DFT results

formula & space group & theory & remark & result & experimental value \\
\hline
titanium(IV) fluoride (TiF4) & I4/mmm & DFT (r2SCAN) & - & energy of formation -3.57 eV per atom & TiF4 (Pnma): formation enthalpy = -1649 kJ/mol (298 K, fluorine bomb calorimetry) \\
zinc orthogermanate (Zn2GeO4) & I-42d & DFT (r2SCAN) & - & hole mass in the heaviest direction 7.95 mₑ; holes' distance to the next band at their edge 0.13 eV; electrons' least distance to the next band, among the states near their edge 3.32 eV; holes' least distance to the next band, among the states near their edge 0.00 eV & - \\
lutetium oxide chloride (LuOCl) & P4/nmm & DFT (r2SCAN) & - & static permittivity 17.8 & - \\
LuAl2B6 & P6/mmm & DFT (r2SCAN) & - & energy of formation -0.28 eV per atom & - \\
NaPtH3 & Pm-3m & DFT (r2SCAN) & - & volume 9.3 Å³ per atom & - \\
Yb2OF2 & P-3m1 & DFT (r2SCAN) & - & density 9.50 g/cm³; cohesive energy 5.32 eV/atom; states at Fermi level 0.209 per eV per atom & - \\
Cd(NO3)Br & Pna21 & r²SCAN+rVV10 & - & energy of formation -0.70 eV per atom & - \\
InS & Pnnm & DFT (r2SCAN) & without LO-TO splitting & top optical phonon 338 cm⁻¹ & highest zone-centre phonon = 317.6 cm⁻¹ (single crystal, 300 K, Raman scattering) \\